Calculated properties

Task: estimate the LDA result for β-Si3N4 (under an applied pressure of 7.5 GPa).
Answer: V/N 9.9 Å³ per atom
In experiments on Si3N4 (P63/m) at ambient pressure, the volume is 10.39 Å³/atom (150 K, diffraction).

Task: estimate the PBEsol result for Y2ScAlO6 (P-6m2) (under an applied pressure of 9 GPa).
Answer: calculated lowest direct band-gap energy E_dir 3.159 eV

Task: estimate the PET-OMAD-S (machine-learned potential) result for Cd5S4Se (Cm) ((010)-plane biaxial strain: +1%).
Answer: V/N 25.6 Å³ per atom

Q: What does LDA give for TiTaW2 (Pmmm)?
A: The density of states within about 0.2 eV of the Fermi energy is 1.153 states/eV per atom and the ⟨v_F⟩ is 4.832 10⁵ m/s.

Q: What does PBE give for Ti4Al2CN (P-3m1)?
A: The V/N is 13.6 Å³ per atom.

Task: estimate the PBEsol result for Li2SiO3 (Cmc2_1) (remark: doubtful: it includes the strain energy of another functional's geometry).
Answer: E_form -2.61 eV per atom
In the lab, Li2SiO3 (Cmc21) shows a formation enthalpy of -1648.1 kJ/mol (298 K).

Task: estimate the PBEsol result for Sc2NBr3 (Ibam) (under an applied pressure of 3 GPa).
Answer: hole effective mass (harmonic mean over directions) 0.522 mₑ

Task: estimate the rev-vdW-DF2 result for AlBP2 (C2/m) (under an applied pressure of 2 GPa).
Answer: a 10.75 Å, b-axis lattice constant 3.245 Å, lattice constant c 7.180 Å, density 2.888 g/cm³, mean nearest-neighbour distance 1.993 Å and shortest B–X distance (X in the first shell) 1.922 Å